Task: estimate the HSE06 result for ZnAl3TiN5 (P3m1).
Answer: ΔEf -1.26 eV/atom

Q: What does r²SCAN give for ZrLa2S5 (No. 26)?
A: The ΔEf is -2.24 eV/atom.

Task: estimate the r2SCAN+U result for CrAgLiF6 (No. 5).
Answer: ΔEf -2.52 eV/atom

Q: What does r²SCAN give for Cs3Al2F9 (R3m)?
A: The ΔEf is -3.57 eV/atom.

Task: estimate the r²SCAN result for Ba2Ca3Sb3As (P63/mcm).
Answer: ΔEf -1.15 eV/atom

Q: What does r²SCAN give for YIrGe2Si (I4mm) (no spin)?
A: The ΔEf is -0.67 eV/atom.

Task: estimate the r²SCAN result for HfZnN2 (No. 122).
Answer: ΔEf -1.09 eV/atom

Task: estimate the r2SCAN+rVV10 result for Cu3PO4 (No. 121) (non-spin-polarized).
Answer: ΔEf -1.21 eV/atom

Task: estimate the PBE result for VZrGe (No. 129).
Answer: ΔEf -0.68 eV/atom

Task: estimate the r2SCAN+rVV10 result for Al2MgH8 (No. 3).
Answer: ΔEf -0.11 eV/atom
Experimentally, Al2MgH8 (P-3m1) has a formation enthalpy of -80.33 kJ/mol (powder, Calvet microcalorimetry).

Q: What does r²SCAN give for BaAlO4B (No. 62)?
A: The ΔEf is -3.05 eV/atom.

Task: estimate the PBE result for Ba4Fe3ZrO12 (Im-3).
Answer: ΔEf -2.26 eV/atom